Simulation summary

According to GFN1-xTB (tight binding), monoclinic NbMoSe4 [Cm] (+1.5% uniaxial strain along [100], other dimensions held) has a density of states N(E) averaged over approximately EF ± 0.2 eV of 0.718 states/eV per atom, an E_strained − E_unstrained of 1.481 meV per atom and a longitudinal stress in uniaxial tension (+) or compression (−) of 1.621 GPa.

According to GGA-PBEsol, tetragonal Mo3P (trimolybdenum phosphide) [I-42m] (-2.4% biaxial strain in the (001) plane) has a volume of 13.9 Å3/atom. Experimentally, unstrained Mo3P (I-42m) has a volume of 14.46 Å³/atom (173 K, diffraction).

According to MACE-MPA-0 (machine-learned potential), hexagonal VMnFe4 [P-6m2] (+1.5% biaxial strain in the (0001) plane) has a volume of 12.2 Å3/atom.

According to GGA-PBEsol, KHgAs3O6 [R3] has an elastic tensor component C33 of 57.39 GPa, an elastic tensor component C44 of 7.68 GPa, a νH of 0.372, a vL (polycrystal) of 3.008 km/s, a speed of sound (shear waves, polycrystal) of 1.356 km/s and a θD from elastic constants of 169.7 K.